Computed values

Within r2SCAN, Ta₃W₄YZr₂ in P4/mmm is found to have a ΔHf of 0.0 eV atom⁻¹.
KPtAl in P4/nmm was studied in r2SCAN+rVV10, where its magnetic moment per atom equals 0.0 μB per atom.
Within VASP (PBE-MBD), a system of composition CF₂Br(CN) is found to have an E_latt of 35.6 kJ mol⁻¹ and a mass density of 2.23 g/cc.
Sb in a dilute Cu–Sb alloy at 350 °C was studied in VASP (PBE), where its binding energy of the solute–vacancy pair equals 0.511 eV, its barrier for the solute jump into a neighboring vacancy equals 0.443 eV, its Ea for solute diffusion equals 1.40 eV and its base-10 logarithm of the solute diffusivity D in cm²/s equals -13.35.
Within r2SCAN, CaAl2ThO6 in P21/m is found to have a hole self-trapping energy of 0.43 eV and a self-trapped hole level depth of 1.48 eV.
Within PBEsol, Pt₂SnY in P6₃/mmc is found to have a mass density of 12.58 g/cc and a total DOS at the Fermi energy of 0.47 per eV per atom.
CsIr₄LiSi₃(001) surface in P4/mmm was studied in PBE, where its work function equals 1.1 eV.
AuO₁₆Pt₇ in P1̄ (pH: 7) was studied in a Pourbaix diagram (r2SCAN, with tabulated energies of ions and oxides), where its Pourbaix decomposition energy at pH 7 and 1.23 V equals 0.07 eV atom⁻¹, its fraction of non-O, non-H atoms dissolved or released as gas at pH 7 and 1.23 V equals 0.0 % and its PBR based on oxygen-containing solid products (pH 7, 1.23 V) equals 0.9.
Within r2SCAN, hexagonal Si₅Y₃ is found to have a ΔHf of -0.7 eV atom⁻¹.
half-Heusler AuLiSb(111) surface was studied in r2SCAN, where its surface formation energy equals 0.6 J/m^2.
Au₃BaPbSc₄ in P4/nmm was studied in r2SCAN, where its ΔHf equals -0.8 eV atom⁻¹.
O₇SiTa₂ in C2 was studied in r2SCAN+rVV10, where its mass density equals 6.96 g/cc, its energy relative to competing phases equals 36 meV per atom and its cohesion energy equals 7.22 eV atom⁻¹.